Crystal; Symmetry; System; lab value; Functional; Remark; Result
InAl2Ga3N6; Cm; -; -; MACE-MPA-0 (machine-learned potential); -; "polycrystalline longitudinal elastic wave velocity v_l 7.399 km/s; aggregate shear-wave velocity V_S 4.270 km/s; Debye temperature (elastic) 617.0 K"
Mg2CdHg3Te6; C2; -; -; PBE+D3; -; "hole eff. mass (directional harmonic avg.) 0.165 m0; formation energy referenced to the I-4m2 phases of MgHg2Te3 and MgCd2Te3 -1.078 meV/atom"
Bi2Se; P-3m1; neutral Bi vacancy (site 2 of 4), 36-atom cell, Se-rich; -; AM05; doubtful: it includes the strain energy of another functional's geometry; formation energy E_f 1.04 eV
NiAs-type TiS; -; -; a = 3.299, c = 6.38 Å (NiAs type), density = 4.46 g/cm³; LDA; -; "lattice parameter a 3.183 angstrom; length of lattice vector c 6.348 angstrom; mass density 4.765 g cm⁻³; average nearest-neighbor distance 2.428 angstrom; minimum interatomic distance 2.428 angstrom"
D022 NbAl3; I4/mmm; Zn substituting for Al (site 2 of 2), 1 in 27; -; r²SCAN; -; "lattice parameter a 3.822 angstrom; length of lattice vector c 8.595 angstrom; average bond length at the dopant site (12 nearest neighbors) 2.804 angstrom; change in average atomic volume -0.092 %"
NaMnSb (100); P4/nmm; thickness t = 6.5 Å; -; PBEsol; not the ground state; "average nearest-neighbor distance 2.721 angstrom; film thickness measured between the outermost atomic centers 4.411 angstrom; minimum interatomic distance 2.559 angstrom"
GaTe; R3m; -; GaTe (monoclinic layered, C2/m): band gap = 1.66 eV (photoluminescence); LDA; -; calculated band gap E_g 0.00 eV
In2NAs; P3m1; -; -; PBEsol; -; "lattice parameter a 3.864 angstrom; length of lattice vector c 6.568 angstrom"
antiperovskite Li3OBr; Pm-3m; neutral Li self-interstitial, 40-atom host supercell; -; LDA; -; "calculated largest energy gap near the Fermi level 4.207 eV; calculated energy gap between occupied and unoccupied states 0.000 eV"
wurtzite CdTe (11-20); P63mc; thickness t = 13.8 Å; CdTe (zinc blende, F-43m): electron affinity = 4.28 eV (300 K); PBEsol; -; CBM depth below vacuum 3.94 eV
La2PtAu; Amm2; -; -; PET-OMat-S (machine-learned potential); -; min. optical phonon freq. at Γ (imag. as negative) 57.44 cm⁻¹
SrAl4; I4/mmm; -; -; WC; -; density of states within about 0.4 eV of the Fermi energy 0.300 states/eV per atom